According to DFT (PBE), α-Bi2O3 has an a-axis lattice constant of 5.932 Å, a b-axis lattice constant of 8.364 Å, a cell parameter along the c axis of 7.574 Å and an angle β between lattice vectors a and c of 112.69 degrees. Measurements on Bi2O3 (P21/c) find a = 5.849, b = 8.166, c = 7.51 Å (monoclinic alpha, P21/c setting, on the paper's own axes).
According to DFT (r2SCAN), CsYCdSe3 (Cmcm) has an enthalpy of formation of -1.61 eV/atom.
At the r2SCAN0 level, GdNi (Cmcm) (remark: in its own antiferromagnetic order) shows a magnetic moment of 0.00 μ_B/atom. Measurements on it find a net moment of 3.6 μB/atom.
According to OFR2, Cu3SbSe4 (I-42m) has an enthalpy of formation of -0.19 eV/atom. In experiments on Cu3SbSe4 (I-42m), the formation enthalpy is -178.6 kJ/mol (298 K, EMF).
At the DFT (PBEsol) level, D022 TaPd3 (I4/mmm) shows an a-axis lattice constant of 3.875 Å and a cell parameter along the c axis of 7.956 Å. Experimentally, it has a = 3.89 Å (TiAl3 type (DO22)).
At the r2SCAN+D3 level, GdPt (Pnma) shows a magnetic moment of 3.65 μ_B/atom. Experiment gives it a saturation moment per atom of 3.35 μB (polycrystal, 4.2 K, spontaneous magnetization).
At the revTPSS level, γ-CuI (remark: without LO-TO splitting) shows a highest Γ-point phonon frequency of 130 cm^-1. Experimentally, it has a highest zone-centre phonon of 126 cm⁻¹ (300 K, inelastic neutron scattering).
According to DFT (r2SCAN), BaMn2Sb2 (I4/mmm) has an enthalpy of formation of -0.75 eV/atom.
According to optB86b-vdW, C15 LuRh2 (Fd-3m) has an enthalpy of formation of -0.74 eV/atom.
According to r2SCAN+D3, Na2ZnGe2S6 (Cc) has an a-axis lattice constant of 7.188 Å, a b-axis lattice constant of 12.293 Å, a cell parameter along the c axis of 11.403 Å and an angle β between lattice vectors a and c of 99.82 degrees.
According to DFT (PBE), Ba2TbNbO6 (I4/m) (remark: of the electrons alone, at long wavelengths) has an index of refraction of 2.20 and a double refraction of 0.0192.
According to rev-vdW-DF2, monazite-type SrCrO4 has a volume of 14.3 Å^3/atom. In experiments on it, the volume is 14.26 Å³/atom (diffraction).
According to DD-r2SCANH with spin-orbit coupling, KH3Se2O6 (Pbcn) (structure relaxed with r2SCAN+rVV10) has a calculated band gap of 7.99 eV. Experimentally, it has an optical gap of 4.9 eV (single crystal, 298 K, approximate value, optical absorption edge).
At the DD-r2SCANH with spin-orbit coupling level, Ag2CrO4 (Pnma) (at the r2SCAN geometry) shows a calculated min. direct gap of 2.72 eV.
At the LAK level, orthorhombic perovskite SmFeO3 (remark: in its own antiferromagnetic order; 4f moments left out) shows a magnetic moment of 0.00 μ_B/atom. Measurements on SmFeO3 (Pnma) find a saturation moment per atom of 0.0082 μB (orthoferrite, in a saturating field, weak ferromagnetic moment of canted antiferromagnet).
At the HSE06+D3 level, chalcopyrite CuGaSe2 shows a Debye temperature (Θ_D) of 284 K. As measured, CuGaSe2 (I-42d) has a Debye temperature of 280 K (chalcopyrite).
At the DFT (PBE) level, Co4Nb2O9 (P-3c1) shows an enthalpy of formation of -1.56 eV/atom.
At the AM05 level, γ'-MoC (P63/mmc) shows a C33 of 510 GPa, a C44 of 194 GPa and a C66 of 187 GPa.
At the AM05 level, RhGe (Pnma) shows a volume of 14.7 Å^3/atom. In the lab, it shows a volume of 15.01 Å³/atom (diffraction).
At the HSEsol level, CaB6 (Pm-3m) shows an enthalpy of formation of -0.42 eV/atom. Experiment gives it a formation enthalpy of -28.6 kcal/mol (298 K).
At the r2SCAN+D3 level, Cs2HfF6 (P-3m1) (remark: the highest polar mode's) shows a TO phonon frequency at Γ of 472 cm^-1.
At the DFT (PBEsol) level, CsGdZnTe3 (Cmcm) shows a calculated min. direct gap of 0.99 eV. Experimentally, it has a band gap of 2.12 eV (orthorhombic, approximate).
According to SCAN, livingstonite (HgSb4S8) has a volume of 24.7 Å^3/atom. In experiments on it, the volume is 24.64 Å³/atom (diffraction).
According to vdW-DF3-opt2, BaMn2As2 (I4/mmm) has an a-axis lattice constant of 4.045 Å and a cell parameter along the c axis of 13.167 Å. Experiment gives BaMn2As2 (I4/mmm) a = 4.154, c = 13.415 Å (tetragonal ThCr2Si2-type, 10 K, neutron powder diffraction).
According to PBE0, L21 Pd2ZrSn has an a-axis lattice constant of 6.581 Å. In the lab, it shows a = 6.561 Å (cubic MnCu2Al-type full Heusler, 300 K, powder XRD).
At the AM05 level, wurtzite-stannite Cu2CdGeS4 (Pmn21) shows an a-axis lattice constant of 7.651 Å, a b-axis lattice constant of 6.511 Å and a cell parameter along the c axis of 6.254 Å. As measured, it has a = 7.705 Å (powder X-ray diffraction, on the paper's own axes).
At the DFT (r2SCAN) level, haydeeite (Cu3Mg(OH)6Cl2) shows a cohesion energy of 3.80 eV/atom.
According to DFT (PBEsol), B11 ZrAg (P4/nmm) has an enthalpy of formation of -0.16 eV/atom.
According to revTPSS, TiFe (Pm-3m) has a spin magnetic moment of Ti of 0.00 Bohr magnetons and a spin magnetic moment of Fe of 0.00 Bohr magnetons.
At the vdW-DF3-opt2 level, W (Im-3m) shows a rigidity modulus μ of the isotropic aggregate of 154 GPa, a Young's modulus (isotropic average) of 398 GPa, an isotropic transverse contraction ratio of 0.292, a C11 of 538 GPa, a C12 of 208 GPa and a C13 of 208 GPa. When it is measured, the shear modulus is 160 GPa (bcc, polycrystal), the Young's modulus is 415 GPa (polycrystal, annealed, 99.5 wt% W), the Poisson's ratio is 0.28 (polycrystal, 295 K), the C11 is 522 GPa and the C12 is 198 GPa (bcc, single crystal, 298 K).
According to PBE+U, spinel CdCr2O4 (Fd-3m) (remark: without LO-TO splitting) has a highest Γ-point phonon frequency of 646 cm^-1. As measured, it has a highest zone-centre phonon of 647 cm⁻¹ (cubic spinel, single crystal, 290 K, Raman scattering).
According to RPBE, Ba4Au3Ge20 (Pm-3n) has a longitudinal sound velocity of 3.51 km s⁻¹, a shear sound velocity of 1.81 km s⁻¹ and a Debye temperature (Θ_D) of 205 K. Measurements on it find a Debye temperature of 235 K (type-I clathrate, diffraction, single-crystal XRD ADPs).